Calculated properties

wurtzite InSb (space group P6_3mc, no. 186), +1.5% uniaxial strain along [1-100], other dimensions held / PBEsol / energy relative to the unstrained cell 1.632 meV/atom / uniaxial stress, positive in tension 1.031 GPa
Ba2CrSi2O8 (space group P4bm, no. 100) / PBE (remark: doubtful) / largest spin moment on one atom 1.467 μB
Zr2TiC3 (space group Immm, no. 71), on the lattice of Nb2TiC3 / PBEsol / density of states within about 0.2 eV of the Fermi level 0.144 states/eV per atom
V3Fe3Co2 (space group P-4m2) / LDA / volume 10.9 Å³/atom
ordered AlP0.5As0.5 (space group R3m, no. 160) / GW (G0W0 from PBEsol) / calculated band gap 2.00 eV
ordered In0.5Ga0.5Se0.75Te0.25 (space group P3m1, no. 156) / r2SCAN+D3(BJ) / formation energy -0.57 eV/atom
SnSe2, isolated sheet / PBE / mean distance to the nearest neighbour 2.741 Å / height between the outermost atoms 3.188 Å / lattice constant a 3.862 Å / mean distance from the Sn site to its 6 nearest neighbours 2.741 Å
SnGe9Si2 (space group P3m1, no. 156), -1.2% biaxial strain in the (0001) plane / GFN1-xTB (tight binding) / energy relative to the unstrained cell 2.044 meV/atom / mean in-plane stress, positive in tension -1.102 GPa
ScNbO4 (space group P-4m2, no. 115) / PBE / hole mass (harmonic mean over directions) 1.291 m_e
TiWRuCu (space group P4mm, no. 99) / PBEsol / volume 14.1 Å³/atom
ordered Sn0.25Ge0.25Si0.5O2 (space group P3, no. 143), at 4 GPa / PBEsol+D3(BJ) / electron effective mass 0.68 m_e
TaSTe (space group P-6m2, no. 187) / LDA / density of states within about 0.2 eV of the Fermi level 1.109 states/eV per atom
Mn3Fe4Co (space group C2/m, no. 12), +2% uniaxial strain along [100] / PBEsol (remark: doubtful) / density of states within about 0.2 eV of the Fermi level 0.986 states/eV per atom / spin polarisation near the Fermi level 44.50 % / largest spin moment on one atom 2.382 μB / energy relative to the unstrained cell 4.158 meV/atom / uniaxial stress, positive in tension 6.153 GPa
ordered LaCl1.5I1.5 (space group Amm2, no. 38), -0.75% uniaxial strain along [100] / HSEsol / calculated smallest direct gap 2.691 eV
ordered PtGe0.125Si0.875 (space group Pm, no. 6), -2% uniaxial strain along [001] / PBEsol / density of states within about 0.4 eV of the Fermi level 0.251 states/eV per atom / energy relative to the unstrained cell 3.995 meV/atom / uniaxial stress, positive in tension -4.137 GPa
BN (space group Fm-3m) / PET-OMat-S (machine-learned potential) (remark: doubtful: it includes the strain energy of another functional's geometry) / energy relative to the wurtzite structure 1762 meV/atom
KMgYN2 (space group P-4m2, no. 115), at 3 GPa / mBJ / electron effective mass 0.44 m_e
Rb2HgF4 (space group I4/mmm, no. 139), at 2 GPa / LAK / volume 20.0 Å³/atom
ordered ZnS0.5Se0.5 (space group Pmn2_1, no. 31) / PBEsol / lowest optical phonon at the zone centre (negative if imaginary) 54.81 cm⁻¹ / mean electronic relative permittivity 6.642 / long-wavelength refractive index (mean over directions) 2.577
Co10NiCu (space group P3m1), -0.8% biaxial strain in the (0001) plane / EAM (force field) / energy relative to the unstrained cell 1.585 meV/atom / mean in-plane stress, positive in tension -2.910 GPa
TiW (space group Cmmm, no. 65), +1% biaxial strain in the (010) plane / PBE / volume 16.3 Å³/atom
ScAuGe (space group F-43m, no. 216) / r2SCAN / volume 20.2 Å³/atom [expt.: ScAuGe (P63mc): volume 18.34 Å³/atom (diffraction)]
ZrSi4C5 (space group R3m, no. 160) / PET-OMat-S (machine-learned potential) / volume 11.6 Å³/atom
ordered Ca0.5Sr0.5SnO3 (space group Amm2, no. 38) / PBEsol (remark: without LO-TO splitting) / highest zone-center phonon 768 cm-1
Ni5AuZn6 (space group Pmmm, no. 47) / PBEsol / longest distance from Zn to its first shell of neighbours 2.881 Å
MnTe (space group Fm-3m) / PBEsol (remark: not the ground state) / density 6.955 g/cm³ / mean distance to the nearest neighbour 2.793 Å / lattice constant a 5.586 Å / mean distance from the Mn site to its 6 nearest neighbours 2.793 Å [expt.: MnTe (hexagonal, P63/mmc): density 6 g/cm³ (298 K)]
Hf2ZrMoSi4 (space group Pmmm) / PBE / density 8.048 g/cm³ / mean distance to the nearest neighbour 2.666 Å / lattice constant a 3.759 Å / lattice constant b 4.727 Å / lattice constant c 7.623 Å / mean distance from the Zr site to its 4 nearest neighbours 2.670 Å
Cs3Mn2VO6 (space group P-1) / PBE+U / formation energy -1.96 eV/atom
ordered Mg0.25Cd0.25Zn0.5Se (space group P3m1, no. 156), on the lattice of MgCdZn2S4 / HSE06@PBE / calculated smallest direct gap 2.198 eV
RuPdGe2 (space group Pmn2_1, no. 31), -0.75% biaxial strain in the (100) plane / r2SCAN / calculated band gap 0.00 eV
RuCuAl (space group F-43m, no. 216) / PBE (remark: without LO-TO splitting) / highest zone-center phonon 262 cm-1
SnTeO4 (space group Cmmm, no. 65) / TPSS / hole mass (harmonic mean over directions) 0.608 m_e